First-principles data

At the r2SCAN level, TiGeO$_{4}$ (space group I$\bar{4}$) (in the SiGeO$_{4}$ lattice) shows a theoretical bandgap energy of 4.69 eV. At the rVV10 level, CH$_{7}$Ga$_{3}$O (space group P$\bar{1}$) (under 1.5 GPa) shows a length of lattice vector a of 6.157 Å, a unit-cell parameter b of 6.464 Å, a ρ of 2.668 g/cm3, an average nearest-neighbor distance ⟨d$_{NN}$⟩ of 1.502 Å, a smallest first-neighbour distance of hydrogen of 1.547 Å and a maximum first-shell bond length around hydrogen of 1.757 Å. At the MACE-MPA-0 (machine-learned potential) level, purple plague (AuAl2) (space group Fm-3m) (-1% uniaxial strain along [110]) shows an elastic strain energy of 0.752 meV atom⁻¹ and a uniaxial tensile stress (negative in compression) of -1.281 GPa. According to r2SCAN0, C7H5P (space group Pc) (-0.5% uniaxial strain along [010]) (remark: doubtful: the cell may not be fully relaxed) has a theoretical min. direct gap of 5.019 eV. Measurements on MnNb2O6 (Pbcn) find a volume of 11.73 Å³/atom (diffraction). At the PBEsol level, manganese niobate (space group P4$_{2}$/mnm) shows an atomic volume of 11.5 Å³ per atom. According to PET-OMAD-S (machine-learned potential), PtTi (space group R$\bar{3}$m) has a formation energy of -0.61 eV/atom. According to TM, Ti$_{3}$VRu$_{2}$Si$_{4}$ (space group Amm2) has a magnetic moment per atom of 0.09 Bohr magnetons per atom. According to LDA, PbZnTe$_{2}$ (space group R3m) (ε$_{biax}$ = -2% in the (0001) plane) has an orientationally averaged effective hole mass (harmonic average) of 0.269 mₑ, an elastic strain energy of 4.904 meV atom⁻¹ and an average in-plane stress (tensile positive) of -1.242 GPa. At the BEEF-vdW level, Al2Co5Ni (space group I4/mmm) (on the lattice of Fe2Co5Ni) shows an electronic density of states near the Fermi level (within about 0.2 eV) of 1.279 states/eV per atom, a spin polarization near the Fermi level of -81.85 % and a largest local magnetic moment (spin contribution) of 1.346 Bohr magnetons. At the HSE06+D3(BJ) level, HfSTe (space group Aem2) (+2.25% shear strain between [001] and [010]) (remark: doubtful) shows a theoretical bandgap energy of 0.27 eV. At the HSE06 level, Pb$_{5}$MgSeTe$_{5}$ (space group P3m1) shows a theoretical min. direct gap of 1.104 eV and an orientationally averaged effective hole mass (harmonic average) of 0.143 mₑ. At the r2SCAN level, ScHf$_{2}$Fe$_{9}$ (space group R$\bar{3}$m) (-1.5% strain applied along the [0001] axis) shows a magnetic moment per atom of 1.46 Bohr magnetons per atom. According to r2SCAN, alpha-magnesium sesquicarbide (ε$_{biax}$ = -1% in the (001) plane) has an electron effective mass m* of 0.46 mₑ. At the r2SCAN+D3(BJ) level, ScGa$_{2}$Sb$_{3}$As$_{6}$ (space group P3m1) shows a ρ of 4.850 g/cm3, an average nearest-neighbor distance ⟨d$_{NN}$⟩ of 2.574 Å, a length of lattice vector a of 3.986 Å, a cell length c of 24.86 Å and a ⟨d⟩ from the Sc site to its 4 NNs of 2.593 Å. At the MACE-MPA-0 (machine-learned potential) level, CuGa$_{2}$Te$_{4}$ (space group Ama2) shows a bulk modulus of 30 GPa. According to r2SCAN+D4, antimony selenoiodide (space group P6$_{3}$mc) has an orientationally averaged effective hole mass (harmonic average) of 0.887 mₑ. According to HSE06, sodium monouranate (space group Cmmm) has a theoretical min. direct gap of 4.068 eV. At the PET-OMat-S (machine-learned potential) level, HfTiRu3 (space group P4mm) (remark: without LO-TO splitting) shows an ω$_{max}$(Γ) of 242 cm-1. At the PET-OMat-S (machine-learned potential) level, TiMo$_{3}$ (space group Immm) shows a formation energy of -0.12 eV/atom. According to HSE06, Ba$_{2}$AuZn$_{2}$Sb$_{3}$ (space group P6$_{3}$/mmc) (under 0.5 GPa) has a theoretical bandgap energy of 0.00 eV. At the r2SCAN level, CuPtNi$_{2}$Al$_{2}$ (space group Amm2) (+0.8% strain applied along the [001] axis) shows a maximum first-shell bond length around copper of 2.666 Å and a mean ε$_{trans}$ of -0.302 %. At the HSE06 level, GaAlBAs2P (space group P1) (P1 order with 50% unlike pairs) shows a ρ of 4.270 g/cm3, an average nearest-neighbor distance ⟨d$_{NN}$⟩ of 2.242 Å, a length of lattice vector a of 7.405 Å, a unit-cell parameter b of 7.409 Å and a cell length c of 8.586 Å. At the LDA+U level, FeNiMn2O6 (space group R3) (on the lattice of FeNiTi2O6) shows a largest local magnetic moment (spin contribution) of 3.595 Bohr magnetons. According to HSE06, NiPdSn2 (space group P21/m) has an atomic volume of 17.5 Å³ per atom.